Calculated properties

compound & symmetry & case & measured & theory & remark & result \\
\hline
Rb2HfF6 & I4/m & - & Rb2HfF6 (P-3m1): volume = 17.43 Å³/atom (diffraction) & DFT-HSE06 & - & V/N 23.5 Å3/atom \\
CeF₆K₃ & P2₁/c & - & - & r²SCAN+U & - & V/N 19.6 Å3/atom \\
BiAlTeO$_6$ & P312, #149 & - & - & DD-r²SCANH with spin-orbit coupling & - & difference between the lowest direct and fundamental band gaps (E$_{dir}$ − E$_g$) in DD-r2SCANH 0.04 eV \\
K$_3$Mn$_2$O$_8$ & R-3m, #166 & - & - & r²SCAN+U & the magnetic order is undecided & maximum local moment m$_{max}$ 0.49 μ_B; J$_s$ 0.06 T; spin polarization ratio at the Fermi energy (absolute value) 100 %; lowest energy among non-FM spin configurations, referenced to FM 2 meV per magnetic atom \\
LuMg$_3$ & P6$_3$/mmc, #194 & - & - & DFT-r2SCAN & - & magnetic moment per atom 0.00 μB per atom \\
Mn$_2$CoH$_5$O & I4mm, #107 & - & - & r²SCAN+rVV10 & - & V/N 7.9 Å3/atom \\
TlMn$_3$AlO$_8$ & Cm, #8 & - & - & r²SCAN+rVV10 & - & elastic shear modulus 67 GPa; modulus of elasticity 178 GPa \\
Ta$_6$Ni$_8$Os$_8$Si$_7$ & Fm-3m, #225 & - & - & DFT-r2SCAN & - & volumetric mass density 14.17 g/cc; decomposition energy (negative if stable) 33 meV atom⁻¹; E$_{coh}$ 6.78 eV per atom; electronic DOS g(E$_F$) 0.42 per eV per atom \\
Li$_2$MgCl$_4$ & Imma, #74 & - & - & DFT-PBE & - & V/N 20.8 Å3/atom \\
CsKYTaO$_5$ & P4/nmm, #129 & - & - & DFT-r2SCAN & - & magnetic moment per atom 0.00 μB per atom \\
Ba$_2$PbTeO$_6$ & I4/m, #87 & - & - & DFT-HSE06 & - & computed direct band gap 4.15 eV; volumetric mass density 7.24 g/cc; decomposition energy (negative if stable) -11 meV atom⁻¹ \\
Rh$_8$IrAg$_3$Zn$_{12}$ & Cmmm, #65 & - & - & DFT-r2SCAN & - & E$_f$ -0.38 eV per atom \\
NaMo$_3$S$_6$ & P6$_3$22, #182 & - & - & DFT-HSE06 & - & computed bandgap 0.00 eV \\
Mo$_2$CH & P6$_3$/mmc, #194 & no spin & - & DFT-r2SCAN & - & compression modulus 290 GPa \\
Fe$_6$As$_2$P & Amm2, #38 & - & - & DFT-r2SCAN & - & V/N 12.6 Å3/atom \\
SrNiGe$_2$ & Cmcm, #63 & - & - & DFT-r2SCAN & - & E$_f$ -0.55 eV per atom \\
ErTl$_3$ & Pm-3m, #221 & - & - & DFT-PBE & 4f moments left out & magnetic moment per atom 0.00 μB per atom \\
YbYSc2O6 & P21/m & - & - & DFT-r2SCAN & - & V/N 12.1 Å3/atom \\
Co(BF4)F & C2/c & double counting: following, kelvin: 600 & - & PBEsol+DMFT at 600 K & - & relative DMFT spectral weight of the magnetic ions at the poorer gap edge (taken as 0 for no gap or a gap set by a wide band) 92 %; mean persistent Co moment (DMFT) 2.9 μ_B \\
strontianite (SrCO$_3$) & - & - & bulk modulus = 62 GPa (powder, high-pressure X-ray diffraction) & DFT-r2SCAN & - & compression modulus 65 GPa \\
Cs$_2$MgTiS$_4$ & Fddd, #70 & - & - & DFT-PBE & - & V/N 34.3 Å3/atom \\
Li$_2$RaSnS$_4$ & I-42m, #121 & - & - & DFT-r2SCAN & - & magnetic moment per atom 0.00 μB per atom \\
BaMgMnBi2 & I-4m2 & - & - & DFT-r2SCAN & - & computed direct band gap 0.88 eV \\
LiEu$_2$CuSb$_2$ & P-6m2, #187 & - & - & DFT-r2SCAN & - & E$_f$ -0.95 eV per atom \\